DFT results

PtSSe (space group P-1) by PBE+D3(BJ) => lattice parameter a 3.668 Å, unit-cell parameter b 6.054 Å, c lattice constant 6.106 Å, density ρ 9.005 g/cm3, ⟨dNN⟩ 2.433 Å
ordered Cd0.5Mg0.5S0.5Se0.5 (space group P3m1), +1.5% biaxial strain in the (11-20) plane by PBE => lattice parameter a 4.247 Å, c lattice constant 13.89 Å, density ρ 3.849 g/cm3, ⟨dNN⟩ 2.574 Å, distance from cadmium to the closest atom in its first coordination shell 2.578 Å, first-shell Cd bond distance (max.) 2.648 Å
β-diniobium nitride (space group P-31m), -1.2% biaxial strain in the (0001) plane by PBEsol => lattice parameter a 5.200 Å, c lattice constant 4.998 Å, density ρ 8.505 g/cm3, ⟨dNN⟩ 2.136 Å, distance from nitrogen to the closest atom in its first coordination shell 2.134 Å, first-shell N bond distance (max.) 2.140 Å; vs measured: unstrained Nb2N (β, P-31m): a = 5.267, c = 4.988 Å; unstrained Nb2N (β, hexagonal close-packed, P63/mmc): density 8.32 g/cm³
yttrium scandate (space group R-3c), at 6 GPa by r2SCAN => lattice parameter a 5.602 Å, c lattice constant 13.36 Å, density ρ 4.992 g/cm3, ⟨dNN⟩ 2.083 Å, distance from oxygen to the closest atom in its first coordination shell 2.062 Å, first-shell O bond distance (max.) 2.171 Å; vs measured: YScO3 (perovskite, Pnma) at ambient pressure: density 4.931 g/cm³ (from unit-cell volume)
Zr4C3N (space group R-3m), -1.5% biaxial strain in the (0001) plane by PBEsol => lattice parameter a 3.236 Å, c lattice constant 32.40 Å, density ρ 7.035 g/cm3, ⟨dNN⟩ 2.284 Å, distance from carbon to the closest atom in its first coordination shell 2.263 Å, first-shell C bond distance (max.) 2.341 Å
Sr2HfRuO6 (space group C2/m), +2% biaxial strain in the (001) plane by PBE => lattice parameter a 10.06 Å, unit-cell parameter b 5.812 Å, c lattice constant 5.701 Å, density ρ 6.809 g/cm3, ⟨dNN⟩ 2.135 Å, distance from strontium to the closest atom in its first coordination shell 2.587 Å
ordered In0.5Ga0.5Se, two-dimensional crystal by PBE => lattice parameter a 3.943 Å, ⟨dNN⟩ 2.592 Å, thickness excluding van der Waals radii 5.123 Å
Pd2V4O9F2 (space group C2/m) by PBE+U => lattice parameter a 14.72 Å, unit-cell parameter b 3.536 Å, c lattice constant 10.18 Å, β angle of the conventional unit cell 129.3 degrees
Cu2ZnGeTe4 (space group I-42m) by PBEsol => lattice parameter a 5.990 Å, c lattice constant 11.86 Å, density ρ 6.054 g/cm3, ⟨dNN⟩ 2.556 Å, distance from tellurium to the closest atom in its first coordination shell 2.526 Å, first-shell Te bond distance (max.) 2.646 Å; vs measured: a = 5.977, c = 11.883 Å (stannite, 300 K), density 6.067 g/cm³ (stannite, 300 K, X-ray)
Pd5IrGeSi2 (space group Amm2), -3% biaxial strain in the (010) plane by r2SCAN => lattice parameter a 3.605 Å, unit-cell parameter b 11.36 Å, c lattice constant 6.339 Å, density ρ 10.91 g/cm3, ⟨dNN⟩ 2.436 Å, distance from silicon to the closest atom in its first coordination shell 2.339 Å
Co3Cu4 (space group R-3m), +3% biaxial strain in the (0001) plane by PBEsol => lattice parameter a 2.541 Å, c lattice constant 42.72 Å, density ρ 8.986 g/cm3, ⟨dNN⟩ 2.503 Å, distance from cobalt to the closest atom in its first coordination shell 2.501 Å, first-shell Co bond distance (max.) 2.541 Å
K2PtCl6-type Rb2WCl6, -1% biaxial strain in the (111) plane by PBEsol => lattice parameter a 9.771 Å, density ρ 4.041 g/cm3, ⟨dNN⟩ 2.599 Å, distance from chlorine to the closest atom in its first coordination shell 2.359 Å, first-shell Cl bond distance (max.) 2.359 Å, strain along the (111) plane normal 0.629 %; vs measured: unstrained Rb2WCl6 (Fm-3m): a = 9.957 Å (293 K, diffraction)